1. villiaumite (NaF): DFT-HSE06 calculated bandgap 8.6 eV [lab value: band gap = 11.5 eV]
2. LaV(PO4)2 (C2): DFT-HSE06 calculated bandgap 3.5 eV
3. Hg (R-3m): DFT-HSE06 calculated bandgap 0.0 eV [lab value: band gap = 0 eV (solid, a metal, no gap)]
4. NaAc(CN2)2 (I422): DFT-HSE06 calculated bandgap 4.7 eV
5. Sr2ZnAs2 (Ibam): r²SCAN+rVV10 calculated bandgap 0.8 eV
6. Bi2AsS2 (C2/m): DFT-HSE06 calculated bandgap 0.7 eV
7. Rb2WSe4 (Pnma): DFT-HSE06 calculated bandgap 2.0 eV
8. Sr3ZnRu2O9 (P2_1/c): DFT-HSE06 calculated bandgap 2.6 eV
9. C17H14CuN3S (P-1): DFT-HSE06 calculated bandgap 2.1 eV
10. Sr3Ag3In8 (Immm): DFT-r2SCAN calculated bandgap 0.0 eV
11. orthorhombic LuFeO3 (Pnma): DFT-HSE06 calculated bandgap 3.7 eV [lab value: band gap = 2.06 eV (orthorhombic perovskite, powder, UV-vis absorbance)]
12. DyZn (Pm-3m): DFT-r2SCAN (remark: 4f levels left out) calculated bandgap 0.0 eV
13. MgMn3Cl8 (R-3m): DFT-HSE06 calculated bandgap 4.8 eV
14. Y8Bi3SbTe4 (R-3m): r²SCAN+rVV10 calculated bandgap 0.0 eV
15. C11H14N4O7 (P-1): r²SCAN+rVV10 calculated bandgap 2.1 eV
16. MgFeO3 (R-3): DFT-HSE06 calculated bandgap 1.7 eV
17. BaNiH6 (R-3m): DFT-HSE06 calculated bandgap 3.2 eV
18. NaLuSiO4 (Pnma): DFT-HSE06 calculated bandgap 6.1 eV
19. La2Rh5Sb2 (P4/mmm): DFT-r2SCAN calculated bandgap 0.0 eV
20. KNiNpS3 (Cmcm): DFT-HSE06 calculated bandgap 1.8 eV
21. Mg2ScPaN4 (P2/m): DFT-HSE06 calculated bandgap 2.6 eV
22. ZnCrO(AsO4) (Pnma): r²SCAN+U calculated bandgap 1.9 eV
23. SbAs3 (R3m): DFT-HSE06 calculated bandgap 0.0 eV
24. MgZrCoPt (F-43m): DFT-r2SCAN calculated bandgap 0.0 eV